Computed values

* CsKGe2H6 (Pm): HSE06 bulk elastic modulus 10 GPa
* VRhCoIr (Pmmm), biaxially strained by -0.8% in the (001) plane: PBEsol density of states within about 0.2 eV of the Fermi energy 0.614 states/eV per atom, average band velocity magnitude at EF 4.151 10⁵ m/s, strain energy 2.769 meV atom⁻¹, mean in-plane stress (negative in compression) -4.439 GPa
* Ru2In3Pb (Pmma): r2SCAN calculated VBM–CBM gap 0.00 eV
* Mn2Co2Al7 (C2/m), -2% biaxial strain in the (001) plane: MACE-MPA-0 (machine-learned potential) mean atomic volume 13.1 Å^3/atom
* Pt2Ni3Pb4 (P3m1), P = 9 GPa: PET-OMat-S (machine-learned potential) mean atomic volume 18.2 Å^3/atom
* W2Mo2CrN5 (P3m1): PBEsol+DMFT largest long-lived d-shell local moment in the paramagnetic state 1.826 μB, maximum instantaneous local moment of a d shell 2.608 μB, ratio of the quasiparticle effective mass to the band mass 2.131
* Ag4Tl4S6TeSe (P1): PBEsol enthalpy of formation -0.13 eV per atom
* InF3 (R-3c), -2% biaxial strain in the (0001) plane: r2SCAN average electron effective mass 0.49 m_e
* MgAg2ZrSe4 (I-4), +3.6% biaxial strain in (001), no Poisson relaxation: LDA calculated minimum direct energy gap 1.986 eV
* Au6InSn (P-6m2): r2SCAN enthalpy of formation -0.06 eV per atom
* B1 yttrium(III) nitride: PBE0 calculated VBM–CBM gap 1.75 eV; vs measured: band gap = 1.5 eV
* L12 VPt3, biaxially strained by +2% in the (001) plane: LDA (VWN) (remark: doubtful) average band velocity magnitude at EF 2.425 10⁵ m/s
* CrPtF6 (P-1), no spin: HISS (remark: doubtful: it includes the strain energy of another functional's geometry) ΔE vs. ferromagnetic start 2933 meV per Cr atom
* HfZr4Hg (P4/mmm), on the lattice of HfZr4Zn: r2SCAN calculated VBM–CBM gap 0.00 eV
* HP1-silicon(IV) sulfide (P21/c), -1.2% axial strain in the [001] direction: vdW-DF-C09 mean atomic volume 22.0 Å^3/atom; vs measured: unstrained SiS2 (I-42d): volume = 21.34 Å³/atom (diffraction)
* C28H14Cl2N4 (P-1), biaxially strained by +0.75% in the (001) plane: r2SCAN+D3(BJ) cell parameter a 7.261 Å, cell length b 8.053 Å, lattice parameter c 9.739 Å, ρ 1.542 g/cm3, nearest-neighbor distance averaged over all atoms 1.201 Å, minimum first-shell coordination distance d_min of N 1.170 Å
* VOBr2 (Immm), no spin: rev-vdW-DF2 mean atomic volume 20.2 Å^3/atom
* Zn5S2Se2Te (R3m): r2SCAN density of states within about 0.2 eV of the Fermi energy 0.146 states/eV per atom
* TiSn2Se3S3 (R3): rev-vdW-DF2 calculated VBM–CBM gap 0.00 eV
* BiAs7S12 (Pm), -1.6% biaxial strain in the (010) plane: B3PW91 calculated minimum direct energy gap 2.071 eV
* WC-type zirconium monotelluride, +3% axial strain in the [1-100] direction: r2SCAN average transverse strain -0.819 %
* TiVO4 (Pmn21): HSE06 mean atomic volume 11.0 Å^3/atom
* Sr4CuAuAs2 (P4/mmm): r2SCAN bulk elastic modulus 44 GPa
* C22H18Cl2N2Pd (P-1), P = 2 GPa: MN15 calculated VBM–CBM gap 5.53 eV